At the r2SCAN level, Al2CuZr (space group P4/mmm) shows an interband ε2 at 3 eV of 16 and an interband ε2 at 5 eV of 11.

When C7H8N4 (P21212) is measured, the volume is 9.73 Å³/atom (293 K, diffraction). According to r²SCAN+rVV10, C7H8N4 (space group P21212) has an atomic volume of 8.9 Å^3/atom.

At the HSE06 level, MnV3P6O24 (space group P1) shows a computed minimum direct band gap of 2.11 eV.

At the r2SCAN level, AuScSi (space group P-6m2) shows a ρλ along the worst axis of 121 ×10⁻¹⁶ Ω m².

At the r2SCAN level, Al9Fe3Si (space group P63/mmc) shows a ΔHf of -0.23 eV atom⁻¹.

According to r2SCAN, TiCaF6 (space group C2/m) has an average electron effective mass of 8.90 mₑ.

According to r²SCAN+rVV10, Ga2HgI2 (space group R-3m) has an energy above hull (E_hull) of 86 meV atom⁻¹, an energy of cohesion of 2.16 eV atom⁻¹, a D_calc of 6.16 g/cm³ and a DFT+SOC formation energy of -0.205 eV atom⁻¹.

At the r²SCAN+rVV10 level, Al2Si2O9H4 (space group Cc) shows a shortest H–O distance of 0.96 Å, a shortest Si–O distance of 1.61 Å and a shortest Al–O distance of 1.86 Å.